With optB86b-vdW, we obtain for SrBiO₂Br (I4mm, No. 107) a net moment of 0.0 μB/atom.

Calculations on BaTi₆S₈ (P6̄, No. 174) with r2SCAN yield a volume of 18 Å³/atom.

With r2SCAN+U, we obtain for Na₃CuFe₂O₆ (C2/m, No. 12) a volume of 10 Å³/atom.

With r2SCAN+rVV10, we obtain for Tl₂CdSe₄ (I4̄, No. 82) a net moment of 0.0 μB/atom.

With PBE, we obtain for L21 LaAg₂In a volume of 24 Å³/atom. In experiments on it, the volume is 22.90 Å³/atom (diffraction).

With AFQMC on cohesion (against r2SCAN), we obtain for Li2MgH4 (Pbam) a correction by AFQMC to the cohesive energy of 0.02 eV per atom.

Calculations on PbFCl-type calcium bromide fluoride with DD-r2SCANH with spin-orbit coupling yield an excess of the least direct gap over the band gap by DD-r2SCANH of 0.00 eV.

With r2SCAN+rVV10, we obtain for Ti₂N₂IBr (P2/c, No. 13) a volume of 20 Å³/atom.

Calculations on Na₂CoO₃ (Cmc2₁, No. 36) with r2SCAN yield a lead of parallel spins with both orders on one structure of -359.3 meV per magnetic atom, a change of the lead of parallel spins for each 1% more volume of 2.61 meV per magnetic atom, an excess volume of parallel spins over the opposed order of 0.92 % and a size of the moments with parallel spins over that in the opposed order of 1.06.

With r2SCAN+U, we obtain for KTiF₄ (P4/mmm, No. 123) a largest atomic moment of 0.70 μB, a magnetisation of 0.00 T and a lead of parallel spins over the best other order of -26 meV per magnetic atom.

With r2SCAN+rVV10, we obtain for CoPt₂Hf₃Se₁₂ (P3̄1m, No. 162) a share of Se p in the states at the Fermi level of 75 %.

With r2SCAN, we obtain for Os2IrHg2Zn (P4/mmm) a largest atomic moment of 0.87 μB, a magnetisation of 0.26 T, a size of the spin polarisation at Fermi level of 12 % and a lead of parallel spins over the best other order of 5 meV per magnetic atom.

With r2SCAN, we obtain for K₃Er₂Sb₃ (Cmcm, No. 63) a density of 4.35 g/cm³ and an energy above competing phases of 110 meV/atom.

Calculations on indium monotelluride-I with HSE06 yield a computed least direct gap of 0.36 eV, a density of 6.08 g/cm³ and an energy above competing phases of 84 meV/atom. Experimentally, it has a band gap of 0.22 eV (polycrystal, optical absorption) and a density of 6.29 g/cm³ (298 K).

Calculations on T2-MgAl₂C₂ (P3̄m1, No. 164) with HSE06, on the structure from HSE06 yield an electronic permittivity in HSE06 of 7.12.

Calculations on Zr₂SiO₆ (C2/c, No. 15) with r2SCAN yield a net moment of 0.0 μB/atom.

With r2SCAN, we obtain for rubidium lithium molybdate (RbLiMoO₄) (P2₁3, No. 198) an energy of formation of -2.3 eV/atom.

Calculations on Na₃VOS₃ (Cmc2₁, No. 36) with PBE yield a net moment of 0.0 μB/atom.

With r2SCAN, we obtain for InZrF₆ (Fm3̄m, No. 225) a volume of 20 Å³/atom.

Calculations on PdGeTeO6 (C2) with r2SCAN yield an energy of formation of -1.1 eV/atom.

Calculations on spinel manganese thiochromite with PBE yield a largest atomic moment of 3.86 μB, a magnetisation of 0.09 T and a lead of parallel spins over the best other order of -38 meV per magnetic atom. As measured, it has an ordered moment of 4.7 μB (powder, for Mn, 4.2 K, neutron diffraction) and a saturation moment per atom of 0.171 μB (spinel, 1.5 K, extrapolated to zero field, magnetization).

Calculations on vacancy-ordered double perovskite cesium hexachlorotitanate with PBE yield a volume of 33 Å³/atom. Measurements on it find a volume of 29.64 Å³/atom (diffraction).

With r2SCAN+U, we obtain for NaFe₂F₆ (P2, No. 3) (remark: the magnetic order is undecided) a largest atomic moment of 4.04 μB, a magnetisation of 0.00 T and a lead of parallel spins over the best other order of -27 meV per magnetic atom.

With HSE06 under pressure (with r2SCAN's cells and pressures), we obtain for K₄MgZnSn₂ (C2/m, No. 12) a HSE06 gap's slope with the logarithm of the volume of 0.12 eV and a least direct HSE06 gap's slope with the logarithm of the volume of -0.10 eV.

Calculations on Gd₂OCl₄ (P2₁/m, No. 11) with r2SCAN+rVV10 yield a volume of 21 Å³/atom.

Calculations on Chevrel-phase lead molybdenum sulfide with r2SCAN yield a volume of 19 Å³/atom. Experimentally, PbMo6S8 (R-3) has a volume of 18.63 Å³/atom (diffraction).

Calculations on CsCu₂Cl₃ (Cmcm, No. 63) with r2SCAN+rVV10 yield a volume of 24 Å³/atom. Measurements on it find a volume of 26.35 Å³/atom (diffraction).

With HSE06, we obtain for copper(I) tetrachloroaluminate (CuAlCl₄) (I4̄, No. 82) a computed least direct gap of 4.76 eV. When CuAlCl4 (P-42c) is measured, the optical gap is 4.3 eV (powder, diffuse reflectance edge).

With r2SCAN+rVV10, we obtain for BaPd₂SbF (P4/nmm, No. 129) a volume of 23 Å³/atom.

With r2SCAN, we obtain for K₆O₂(O₂) (C2/m, No. 12) a net moment of 0.0 μB/atom.

With PBE, we obtain for RbAuI₃ (C2/m, No. 12) a density of 4.94 g/cm³, an energy above competing phases of -11 meV/atom and a cohesive energy of 2.24 eV/atom.

With r2SCAN, we obtain for NaEuPO₄ (I4̄, No. 82) a computed least direct gap of 1.18 eV.